NaIrSe2 (R-3m)
functional: LDA
volume per atom: 20 Å^3/atom

ZrRh3B (Pm-3m)
functional: optB88-vdW
volume per atom: 14 Å^3/atom

Mg4CdZnO6 (Pm)
functional: PBEsol0
volume per atom: 15 Å^3/atom

Pb2GeSSe2 (Imm2)
functional: HISS
volume per atom: 26 Å^3/atom

Pb3SSe2 (P-3m1)
functional: WC
volume per atom: 27 Å^3/atom

InPbSb (P3m1)
functional: AM05
volume per atom: 30 Å^3/atom

Ti7TaC4 (R3m)
functional: TM
volume per atom: 13 Å^3/atom

TlHF2 (R-3m), +0.5% uniaxial strain parallel to [0001]
functional: r2SCAN
volume per atom: 19 Å^3/atom

Zr2Al (I4/mcm)
functional: PBEsol
volume per atom: 20 Å^3/atom

CsZnI3 (Cmc2_1)
functional: PET-MAD-S 1.6 (machine-learned potential)
volume per atom: 45 Å^3/atom

In7As2Sb5 (R3m), -0.75% uniaxial strain along [11-20]
functional: HSE06
volume per atom: 33 Å^3/atom

ordered Cd0.8Mg0.2S0.8Se0.2 (R3m), biaxial ε∥ = +2.4%, (11-20) plane
functional: r2SCAN+D3(BJ)
volume per atom: 26 Å^3/atom

BaSrBiF (P4/nmm)
functional: PET-MAD-S 1.6 (machine-learned potential)
volume per atom: 33 Å^3/atom

Cr3WSb8 (P422), biaxial ε∥ = -1.2%, (110) plane
functional: PBEsol
volume per atom: 20 Å^3/atom

ZnCdAl2Br8 (P1)
functional: SevenNet-l3i5+D3(BJ) (machine-learned potential)
volume per atom: 31 Å^3/atom

La2CdSi (Pmmm)
functional: r2SCAN+SOC
volume per atom: 28 Å^3/atom

Nb2Ta4Mo3 (P-3m1)
functional: r2SCAN
volume per atom: 17 Å^3/atom

ScGaAlN3 (Imm2)
functional: PBEsol
volume per atom: 10 Å^3/atom

CuSbTe (Pnma)
functional: HSE06
volume per atom: 29 Å^3/atom

AgAlSe2 (P42/m)
functional: vdW-DF2
volume per atom: 34 Å^3/atom
experiment: AgAlSe2 (I-42d): volume 23.83 Å³/atom (diffraction)

LaThN2I (P2_1/m), at 1 GPa
functional: HISS+SOC
volume per atom: 25 Å^3/atom

Pt2Cu3Ag3 (Fmmm)
functional: PBEsol
volume per atom: 14 Å^3/atom

Cu2AsTe (P-6m2)
functional: HSE06
volume per atom: 18 Å^3/atom

MgZr3N (Pmmm), biaxial ε∥ = -2.4%, (100) plane
functional: PBEsol
volume per atom: 18 Å^3/atom